Compound; Symmetry; Case; Method; Remark; Result; measured
ordered K0.25Rb0.75SrBi; I4mm; +1.2% biaxial strain in the (001) plane; r²SCAN; -; "strain energy 0.902 meV/atom; average of the two in-plane principal stresses (tension taken as positive) 0.247 GPa"; -
RuGa2; Fddd; at 3 GPa; LDA; -; theoretical energy band gap 0.17 eV; RuGa2 (Fddd) at ambient pressure: band gap = 0.42 eV (thermal gap)
La3Y3InGa2Ge3; C2; -; r²SCAN; -; frequency of the lowest Γ-point optical mode (negative values denote imaginary frequencies) 67.82 cm^-1; -
CsCuI2; P4/nmm; -; r²SCAN; -; theoretical energy band gap 0.74 eV; -
Ti2Rh2Co3Ni; Fmmm; -; MACE-MPA-0 (machine-learned potential); -; "shear modulus (VRH average) 94.21 GPa; Hill-averaged Young's modulus 242.7 GPa; maximum zone-centre vibrational frequency of the computational cell 264.8 cm^-1; mixing energy relative to TiRhCo2 and TiRhNi2 in the P4/mmm structure 2.117 meV/atom; Poisson's ratio (Voigt–Reuss–Hill average) 0.288; polycrystalline longitudinal elastic wave velocity vl 6.005 km/s"; -
Sc3S4; C2/m; -; HSE06; -; density of states within about 0.4 eV of the Fermi energy 0.230 states/eV per atom; -
WNi2; Immm; -; PBEsol; without LO-TO splitting; maximum zone-center phonon frequency (no LO-TO splitting) 269 cm^-1; -
Bi; I4/mmm; -; r²SCAN; doubtful: it relaxed to a cell whose proportions differ from the given one's by over 8%; volume per atom 31.9 Å^3/atom; Bi (R-3m): volume = 35.38 Å³/atom (diffraction)
PdNO2F6; Cmmm; at 1.5 GPa; optB86b-vdW; -; "density of states within about 0.2 eV of the Fermi energy 0.640 states/eV per atom; spin polarization P close to the Fermi level -57.10 %; highest spin moment of any atom 0.363 μ_B"; -
Lu2RhNi3; R-3m; -; PBEsol; -; volume per atom 14.8 Å^3/atom; -
RbTlO2; R-3m; -; WC; -; theoretical minimum direct energy gap 1.029 eV; -
PtCu2Al; I-4m2; -; PBEsol; -; "density of states within about 0.2 eV of the Fermi energy 0.334 states/eV per atom; mean Fermi velocity ⟨vF⟩ 7.851 10⁵ m/s; shear modulus (VRH average) 57.62 GPa; Hill-averaged Young's modulus 156.8 GPa; elastic constant C11 229.9 GPa; elastic constant C12 154.6 GPa"; -
Li4OCl2; I4/mmm; -; LDA; -; "elastic constant C33 87.16 GPa; elastic constant C44 30.23 GPa; Poisson's ratio (Voigt–Reuss–Hill average) 0.240; polycrystalline longitudinal elastic wave velocity vl 6.487 km/s; shear sound speed (polycrystalline) 3.794 km/s; Debye temperature from elastic constants 542.8 K"; -
Mg2Zn2SSe3; P3m1; -1% uniaxial strain along [11-20]; PBEsol; without LO-TO splitting; maximum zone-center phonon frequency (no LO-TO splitting) 368 cm^-1; -
Mg2GaSi; Amm2; -; r²SCAN; -; "density of states within about 0.2 eV of the Fermi energy 0.164 states/eV per atom; mean Fermi velocity ⟨vF⟩ 9.927 10⁵ m/s"; -
Ga6N5As; P31m; -; PET-OMat-S (machine-learned potential); -; "shear modulus (VRH average) 84.51 GPa; Hill-averaged Young's modulus 209.9 GPa; elastic constant C11 256.0 GPa; elastic constant C12 85.65 GPa; elastic constant C13 62.42 GPa; elastic constant C33 288.4 GPa"; -
ordered Ga0.5Al0.5As; Cm; -; HSE06; -; volume per atom 22.9 Å^3/atom; -
MgCd2WN4; I-42m; on the lattice of MgZn2WN4; BLYP; -; theoretical energy band gap 2.18 eV; -
Cs3KLi2P2; Pm; -; r²SCAN; -; ΔHf -0.48 eV atom⁻¹; -
ordered W0.5Mo0.5Si0.5Ge1.5; Cm; -; PET-OMAD-S (machine-learned potential); without LO-TO splitting; maximum zone-center phonon frequency (no LO-TO splitting) 343 cm^-1; -
ZrGa2; Cmcm; -; r²SCAN; -; "crystal density 6.968 g cm⁻³; mean NN distance 2.740 Å; lattice parameter a 4.015 Å; b-axis length 14.36 Å; lattice parameter c 3.814 Å; mean first-shell distance at the Ga site 2.827 Å"; -
K2TeO4; I-42m; -; r²SCAN+D3(BJ)-ATM; -; ΔHf -1.48 eV atom⁻¹; -
BaScZn4; Pmmm; -; LDA; -; ΔHf -0.18 eV atom⁻¹; -
Cu4BP; P4/mmm; on the lattice of Ni4BP; SCAN; -; density of states within about 0.2 eV of the Fermi energy 0.356 states/eV per atom; -
RbBrF2; P63/mmc; +1% biaxial strain in the (0001) plane; HISS; -; theoretical energy band gap 5.56 eV; -
Pd4Ni; I4/mmm; +2% uniaxial strain along [110]; r²SCAN; -; frequency of the lowest Γ-point optical mode (negative values denote imaginary frequencies) -28.73 cm^-1; -
ordered Mo0.25W0.75O3; P4; -; r²SCAN; -; ΔHf -2.24 eV atom⁻¹; -
La2Y2O4TeSe; Amm2; -; r²SCAN+D3(BJ); -; total (electronic + ionic) dielectric constant 24.4; -
KTl2InF4; Pm; -; MS0; -; volume per atom 21.2 Å^3/atom; -
CaZn2Ge2; C2/m; -; PBEsol; -; volume per atom 18.8 Å^3/atom; CaZn2Ge2 (I4/mmm): volume = 19.23 Å³/atom (diffraction)
ordered Si0.5Ge0.125Sn0.375; Cmm2; -; r²SCAN+SOC; -; density of states within about 0.2 eV of the Fermi energy 0.016 states/eV per atom; -
GeO2; Ima2; -2% uniaxial strain along [100]; PET-OMat-S (machine-learned potential); -; "strain energy 1.006 meV/atom; σ (uniaxial, tension positive) -0.755 GPa"; -